When HfZrSi2O8 in I-4 (-1% uniaxial strain along [001]) is calculated with DFT (PBE) (remark: doubtful), the average electron effective mass is 9.33 m0.
When AsVS2Se2 in P3m1 is calculated with PBE+D3(BJ), the density is 4.979 g/cc, the nearest-neighbor distance averaged over all atoms is 2.474 Å, the lattice parameter a is 3.266 Å, the c-axis lattice parameter is 12.56 Å and the ⟨d_NN⟩ (As site, 6-fold coordination) is 2.592 Å.
When MnNiP (manganese nickel phosphide) in P-62m is calculated with rSCAN, the D(E) averaged from about 0.2 eV below to about 0.2 eV above E_F is 0.611 states/eV per atom, the spin polarization P close to the Fermi level is -11.19 % and the largest single-site spin moment (m_max) is 2.939 μB.
When YSc4N5 in R-3m (-0.5% uniaxial strain along [0001]) is calculated with DFT (PBEsol), the lattice parameter a is 3.222 Å, the c-axis lattice parameter is 39.22 Å, the density is 4.786 g/cc, the nearest-neighbor distance averaged over all atoms is 2.264 Å, the minimum distance from Y to its nearest neighbors is 2.352 Å and the distance from Y to its farthest first-shell neighbor is 2.352 Å.
When intermetallic CoNi2Cu4 in Imm2 is calculated with EAM (force field), the Hill shear modulus is 66.19 GPa, the Young's modulus (Voigt–Reuss–Hill average) is 171.2 GPa, the Poisson's ratio (Voigt–Reuss–Hill average) is 0.293, the speed of sound (longitudinal, polycrystalline) is 5.034 km/s, the speed of sound (shear waves, polycrystal) is 2.724 km/s and the θ_D^el is 401.6 K.
When hexagonal lithium iodide (-2.25% biaxial strain in the (0001) plane) is calculated with DFT (PBEsol) (remark: without LO-TO splitting), the ω_max(Γ) is 327 cm⁻¹. In the lab, LiI (Fm-3m) shows a highest zone-centre phonon of 144 cm⁻¹ (film, far-infrared transmission).
When Mg2HfZrO6 (magnesium hafnium zirconium oxide) in P4/mmm is calculated with DFT (PBEsol) (remark: doubtful), the orientationally averaged electronic relative permittivity ε_r,∞ is 5.147 and the zero-frequency electronic refractive index (directional average) is 2.269.
We ran PET-OMat-S (machine-learned potential) on TlAlPAs in Pmm2 (on the lattice of InAlPAs) and found that its lowest zone-centre optic mode frequency (negative when imaginary) is 55.09 cm⁻¹.
When spinel manganese gallium oxide is calculated with MS2, the largest single-site spin moment (m_max) is 4.317 μB. In experiments on it, the ordered moment is 3.6 μB (cubic, for Mn, 4.2 K).
We ran DFT-LDA on spinel Sn3N4 in Fd-3m and found that its calculated minimum vertical band gap is 0.493 eV. Measurements on it find a band gap of 1.55 eV (γ, spinel).
When Sr3FeIrO6 (strontium iron iridium oxide) in R-3c is calculated with CHGNet 0.3.0 (machine-learned potential), the lowest zone-centre optic mode frequency (negative when imaginary) is 69.88 cm⁻¹.
When NiAs-type PtSn in P63/mmc is calculated with SCAN, the D(E) averaged from about 0.2 eV below to about 0.2 eV above E_F is 0.344 states/eV per atom and the mean carrier speed at the Fermi energy is 10.24 10⁵ m/s.